{"formula": "aluminum selenate", "sg": "R-3, No. 148", "xc": "r2SCAN", "calculated least direct gap [eV]": 4.37}
{"formula": "calcia", "xc": "r2SCAN+U", "shear modulus [GPa]": 82, "Young's modulus [GPa]": 200, "measured": "shear modulus = 81 GPa, Young's modulus = 181 GPa (polycrystal, 273 K)"}
{"formula": "InLu2C", "sg": "P6_3/mmc, No. 194", "xc": "r2SCAN", "bulk modulus [GPa]": 81}
{"formula": "MnCrB3", "sg": "Cmcm, No. 63", "xc": "r2SCAN", "remark": "the magnetic order is undecided", "largest atomic moment [μB]": 2.33, "magnetisation [T]": 0.00, "size of the spin polarisation at Fermi level [%]": 0.00, "lead of parallel spins over the best other order [meV per magnetic atom]": -40}
{"formula": "rhombohedral perovskite lanthanum aluminum oxide", "xc": "r2SCANh, of the electrons alone, at long wavelengths", "birefringence": 0.014, "refractive index": 2.052, "measured": "refractive index = 2 (single crystal, at 611 nm)"}
{"formula": "AlCdSbTe", "sg": "Pmn2_1, No. 31", "xc": "r2SCAN", "calculated band gap [eV]": 1.49}
{"formula": "Ag2Cl3", "sg": "R-3c, No. 167", "xc": "r2SCAN+rVV10", "spin polarisation of the current, negative for the minority spin [%]": -94, "root-mean-square Fermi velocity [10⁵ m/s]": 2.18, "lowest plasma frequency of any direction [eV]": 1.79, "resistivity times mean free path [10⁻¹⁶ Ω m²]": 35.0, "resistivity times mean free path, along the best axis [10⁻¹⁶ Ω m²]": 32.1, "resistivity times mean free path, along the worst axis [10⁻¹⁶ Ω m²]": 36.6}
{"formula": "BeMgGe2As4", "sg": "I-4, No. 82", "xc": "r2SCAN+rVV10", "density [g/cm³]": 4.52, "energy above competing phases [meV/atom]": 47, "cohesive energy [eV/atom]": 3.51}
{"formula": "anticotunnite rubidium sulphide", "xc": "vdW-DF-cx", "formation energy [eV per atom]": -1.09, "measured": "Rb2S (Fm-3m): formation enthalpy = -362 kJ/mol (298 K, thermochemical tables)"}
{"formula": "CaSc3AsSe3", "sg": "Pm-3m", "xc": "PBEsol", "volume [Å³ per atom]": 20.8}
{"formula": "Zn2SrSb2", "sg": "P-3m1, No. 164", "case": "(10-12) face", "xc": "r2SCAN", "surface energy [J/m²]": 0.46}
{"formula": "Zn2PN3", "sg": "Cmc21", "case": "temperature: 600, bands: hse06, doping: 19", "xc": "r2SCAN's bands fitted to HSE06's (with spin-orbit coupling)", "band gap of the bands used, in HSE06 with spin-orbit coupling, negative for an overlap [eV]": 4.17}
{"formula": "Ti3N", "sg": "P6_3/mmc, No. 194", "xc": "r2SCAN", "net magnetic moment [μB per atom]": 0.00}
{"formula": "Nb2Mg3O8", "sg": "Cmce, No. 64", "xc": "r2SCAN+rVV10", "density [g/cm³]": 4.17, "energy above competing phases [meV/atom]": 57, "cohesive energy [eV/atom]": 6.20}
{"formula": "BaY2Se4O12", "sg": "P-1, No. 2", "xc": "r2SCANh", "net magnetic moment [μB per atom]": 0.00}
{"formula": "CaMnTi2O6", "sg": "P42mc", "xc": "r2SCAN+U", "largest atomic moment [μB]": 4.21, "magnetisation [T]": 0.00, "lead of parallel spins over the best other order [meV per magnetic atom]": -5}
{"formula": "Ta15Rb2O32", "sg": "R-3, No. 148", "xc": "r2SCAN", "calculated band gap [eV]": 0.00}
{"formula": "InCd2AgS4", "sg": "Cm, No. 8", "xc": "an optimally tuned hybrid with spin-orbit coupling", "calculated band gap [eV]": 1.61}
{"formula": "ZrCa4O6", "sg": "R-3c, No. 167", "xc": "Boltzmann equation in r2SCAN", "share of the lattice thermal conductivity that is tunnelling between modes at 300 K by the Boltzmann equation in r2SCAN [%]": 37.70, "ratio of the lattice thermal conductivity in r2SCAN at 300 K in the best direction to that in the worst": 1.8, "lattice thermal conductivity in r2SCAN at 300 K in the worst direction [W/(m K)]": 1.65, "mean width of the phonons, as a share of their frequency, in r2SCAN at 300 K [%]": 6.1, "mean lattice thermal conductivity at 300 K by the Boltzmann equation in r2SCAN [W/(m K)]": 2.09}
{"formula": "LiSrLaF6", "sg": "P3", "case": "wavelength: 193, thickness: 1000, diameter: 30, bias: 2, gap: HSE06, bands: hse06", "xc": "HSE06, with r2SCAN's spin-orbit correction", "calculated band gap in the photodiode [eV]": 9.58}
{"formula": "MgGa2SnN4", "sg": "I-42m", "xc": "DD-r2SCANH with spin-orbit coupling", "calculated band gap [eV]": 2.81}
{"formula": "AlWSi", "sg": "P3_212, No. 153", "xc": "r2SCAN", "net magnetic moment [μB per atom]": 0.00}
{"formula": "BiIn2Ba", "sg": "Cmcm, No. 63", "xc": "r2SCAN+rVV10, with independent particles", "film's extinction coefficient k at 193 nm": 1.84, "film's refractive index n at 193 nm": 0.62}
{"formula": "Nb3GaO9", "sg": "Pmc2_1, No. 26", "case": "element: O", "xc": "r2SCAN", "mean screening shift of O 1s [eV]": 1.23}
{"formula": "FeYSi", "sg": "P4/nmm, No. 129", "xc": "r2SCAN", "bulk modulus [GPa]": 95}
{"formula": "chalcopyrite CdSnP2", "sg": "I-42d", "case": "temperature: 300, mass of: P, mass: 74.9", "xc": "Boltzmann equation in r2SCAN+rVV10, with P's mass set to 74.9", "share of the lattice thermal conductivity that is tunnelling between modes at 300 K by the Boltzmann equation in r2SCAN, with one element's mass changed [%]": 1.02, "share of the heat-carrying phonons' scattering that is by four-phonon collisions at 300 K by the Boltzmann equation in r2SCAN, with one element's mass changed [%]": 14.0, "free path beyond which half of the heat is carried at 300 K by the Boltzmann equation in r2SCAN, with one element's mass changed [nm]": 323.7, "lattice thermal conductivity along a at 300 K by the Boltzmann equation in r2SCAN, with one element's mass changed [W/(m K)]": 12.36, "lattice thermal conductivity along b at 300 K by the Boltzmann equation in r2SCAN, with one element's mass changed [W/(m K)]": 12.36, "lattice thermal conductivity along c at 300 K by the Boltzmann equation in r2SCAN, with one element's mass changed [W/(m K)]": 12.60}
{"formula": "In5As3Se3", "sg": "Cm, No. 8", "xc": "HSE06", "calculated band gap [eV]": 1.12}
{"formula": "AlSiCN", "sg": "Pmn21", "xc": "G0W0 from r2SCAN", "electrons' onset of fast impact ionisation by G0W0 [eV]": 9.03, "calculated band gap by G0W0, as the ionisation rates use it [eV]": 4.53, "holes' onset of fast impact ionisation by G0W0 [eV]": 7.6, "lifetime of electrons 15 eV above the conduction bottom by G0W0 [fs]": 1.10}
{"formula": "Fe2Mn3Si3", "sg": "P6_3/mcm, No. 193", "xc": "r2SCAN", "shear modulus [GPa]": 91, "Young's modulus [GPa]": 229}
{"formula": "AlZnAsTe", "sg": "R3m, No. 160", "xc": "HSE06+D3", "calculated least direct gap [eV]": 2.09, "calculated band gap with spin-orbit coupling [eV]": 1.81, "density [g/cm³]": 4.98, "energy above competing phases [meV/atom]": 53}
{"formula": "PdPt4Sb2", "sg": "I4/mcm", "xc": "r2SCAN+rVV10", "plasma frequency along a [eV]": 2.90, "plasma frequency along b [eV]": 2.90, "plasma frequency along c [eV]": 4.22, "highest plasma frequency of any direction [eV]": 4.22}
{"formula": "ZnCdMg2O4", "sg": "I-42m, No. 121", "xc": "r2SCAN", "net magnetic moment [μB per atom]": 0.00}